Crystal  Space group  Functional  Remark  Result  measured
Sc6WO12  R-3  DFT-r2SCAN  -  phonon cutoff frequency 843 cm⁻¹; arithmetic mean of the phonon frequencies 377 cm⁻¹; first-moment Debye temperature 723 K; maximum phonon gap width Δω_max 67 cm⁻¹; phonon zero-point energy EZP 70.1 meV/atom; heat capacity per unit mass at constant volume and 298 K 0.551 J/g·K  -
TlSCN  Pbcm  DFT-r2SCAN  -  phonon cutoff frequency 2082 cm⁻¹; highest zone-centre LO frequency 2082 cm⁻¹; arithmetic mean of the phonon frequencies 368 cm⁻¹; first-moment Debye temperature 706 K; maximum phonon gap width Δω_max 1260 cm⁻¹; phonon zero-point energy EZP 68.4 meV/atom  -
majindeite (Mg2Mo3O8)  -  r2SCAN+U  -  phonon cutoff frequency 855 cm⁻¹; highest zone-centre LO frequency 855 cm⁻¹; arithmetic mean of the phonon frequencies 417 cm⁻¹; first-moment Debye temperature 799 K; maximum phonon gap width Δω_max 59 cm⁻¹; phonon zero-point energy EZP 77.5 meV/atom  -
molybdenum tribromide (MoBr3)  P63/mcm  r2SCAN+U+rVV10  -  phonon cutoff frequency 265 cm⁻¹; highest zone-centre LO frequency 261 cm⁻¹; arithmetic mean of the phonon frequencies 134 cm⁻¹; first-moment Debye temperature 258 K; maximum phonon gap width Δω_max 13 cm⁻¹; phonon zero-point energy EZP 25.0 meV/atom  -
Ba3AgPdO6  R-3c  DFT-r2SCAN  has imaginary modes; may be too low, without LO-TO splitting  phonon cutoff frequency 545 cm⁻¹  -
C40 TiSi2  P6222  DFT-r2SCAN  -  phonon cutoff frequency 427 cm⁻¹; arithmetic mean of the phonon frequencies 275 cm⁻¹; first-moment Debye temperature 527 K; maximum phonon gap width Δω_max 0 cm⁻¹; phonon zero-point energy EZP 51.1 meV/atom; heat capacity per unit mass at constant volume and 298 K 0.619 J/g·K  TiSi2 (Fddd): Debye temperature 727 K (single crystal, from elastic constants, Hill average of Nakamura's measured single-crystal elastic constants)
BeCN2  I-4m2  DFT-r2SCAN  -  phonon cutoff frequency 2313 cm⁻¹; highest zone-centre LO frequency 2307 cm⁻¹; arithmetic mean of the phonon frequencies 704 cm⁻¹; first-moment Debye temperature 1350 K; maximum phonon gap width Δω_max 726 cm⁻¹; phonon zero-point energy EZP 130.9 meV/atom  -
Li4(O2)9  P21/c  DFT-r2SCAN  may be too low, without LO-TO splitting  phonon cutoff frequency 1566 cm⁻¹  -
Sr2HfO4  P42/ncm  DFT-r2SCAN  -  phonon cutoff frequency 822 cm⁻¹; arithmetic mean of the phonon frequencies 276 cm⁻¹; first-moment Debye temperature 529 K; maximum phonon gap width Δω_max 47 cm⁻¹; phonon zero-point energy EZP 51.3 meV/atom; heat capacity per unit mass at constant volume and 298 K 0.351 J/g·K  -
Sm4Ge3S12  R3c  DFT-r2SCAN  -  phonon cutoff frequency 427 cm⁻¹; highest zone-centre LO frequency 427 cm⁻¹; arithmetic mean of the phonon frequencies 207 cm⁻¹; first-moment Debye temperature 397 K; maximum phonon gap width Δω_max 67 cm⁻¹; phonon zero-point energy EZP 38.5 meV/atom  -
HfCoGa  P-62m  DFT-r2SCAN  -  phonon cutoff frequency 261 cm⁻¹; arithmetic mean of the phonon frequencies 165 cm⁻¹; first-moment Debye temperature 316 K; maximum phonon gap width Δω_max 0 cm⁻¹; phonon zero-point energy EZP 30.6 meV/atom; heat capacity per unit mass at constant volume and 298 K 0.230 J/g·K  -
yttrium molybdate (Y2Mo3O12)  Pba2  DFT-r2SCAN  -  phonon cutoff frequency 1005 cm⁻¹; highest zone-centre LO frequency 1005 cm⁻¹; arithmetic mean of the phonon frequencies 377 cm⁻¹; first-moment Debye temperature 723 K; maximum phonon gap width Δω_max 332 cm⁻¹; phonon zero-point energy EZP 70.1 meV/atom  -
Sc3Al5O12  Ia-3d  DFT-r2SCAN  -  phonon cutoff frequency 927 cm⁻¹; arithmetic mean of the phonon frequencies 450 cm⁻¹; first-moment Debye temperature 863 K; maximum phonon gap width Δω_max 50 cm⁻¹; phonon zero-point energy EZP 83.7 meV/atom; heat capacity per unit mass at constant volume and 298 K 0.735 J/g·K  -
ordered BaZr0.5Ti0.5N2  P4mm  DFT-r2SCAN  -  phonon cutoff frequency 821 cm⁻¹; highest zone-centre LO frequency 820 cm⁻¹; arithmetic mean of the phonon frequencies 308 cm⁻¹; first-moment Debye temperature 591 K; maximum phonon gap width Δω_max 13 cm⁻¹; phonon zero-point energy EZP 57.3 meV/atom  -
Ca3InN3  Cmcm  DFT-r2SCAN  -  phonon cutoff frequency 610 cm⁻¹; highest zone-centre LO frequency 608 cm⁻¹; arithmetic mean of the phonon frequencies 279 cm⁻¹; first-moment Debye temperature 535 K; maximum phonon gap width Δω_max 8 cm⁻¹; phonon zero-point energy EZP 51.9 meV/atom  -
Sr6MnIn(BO3)6  P-1  r2SCAN+U  -  phonon cutoff frequency 1361 cm⁻¹; highest zone-centre LO frequency 1358 cm⁻¹; arithmetic mean of the phonon frequencies 472 cm⁻¹; first-moment Debye temperature 906 K; maximum phonon gap width Δω_max 209 cm⁻¹; phonon zero-point energy EZP 87.8 meV/atom  -